Simulation summary

[DFT-PBEsol] ZnCaSSe (space group P4̄m2) (remark: without LO-TO splitting): highest optical phonon frequency at Γ = 331 cm-1
[PET-OMat-S (machine-learned potential)] CuZn2Ga (space group P63/mmc) (remark: without LO-TO splitting): highest optical phonon frequency at Γ = 210 cm-1
[PET-OMat-S (machine-learned potential)] Cu₂IrFe (space group P4mm) (remark: not the ground state; without LO-TO splitting): highest optical phonon frequency at Γ = 260 cm-1
[DFT-r2SCAN] Al₂InB₂As₅ (space group R3m), under +2.25% shear between [112̄0] and [0001] (remark: without LO-TO splitting): highest optical phonon frequency at Γ = 621 cm-1
[DFT-HSE06] L21 AlRh₂Mn (remark: without LO-TO splitting): highest optical phonon frequency at Γ = 289 cm-1
[DFT-PBEsol] AlW₂ (space group I4/mcm) (remark: without LO-TO splitting): highest optical phonon frequency at Γ = 545 cm-1
[MACE-MPA-0 (machine-learned potential)] GaAuTe₂ (space group I4̄2d) (remark: without LO-TO splitting): highest optical phonon frequency at Γ = 181 cm-1
[DFT-r2SCAN] BaPdPt2O6 (space group Cmmm), on the lattice of SrPdPt2O6 (remark: without LO-TO splitting): highest optical phonon frequency at Γ = 746 cm-1
[PET-OMAD-S+D3(BJ) (machine-learned potential)] WMo3Se8 (space group P-6m2) (remark: without LO-TO splitting): highest optical phonon frequency at Γ = 358 cm-1
[DFT-r2SCAN] AuGeAs₂ (space group C2/m), (010)-plane biaxial strain: +1.5% (remark: without LO-TO splitting): highest optical phonon frequency at Γ = 259 cm-1
[DFT-PBEsol] Sn₅GeSe₆ (space group C2/m) (remark: without LO-TO splitting): highest optical phonon frequency at Γ = 145 cm-1
[rigid-ion Morse (force field)] rock-salt calcia, [110] axis strained uniaxially by +1.5% (remark: without LO-TO splitting): highest optical phonon frequency at Γ = 396 cm-1 [experiment: unstrained CaO (Fm-3m): highest zone-centre phonon = 295 cm⁻¹ (infrared dielectric response)]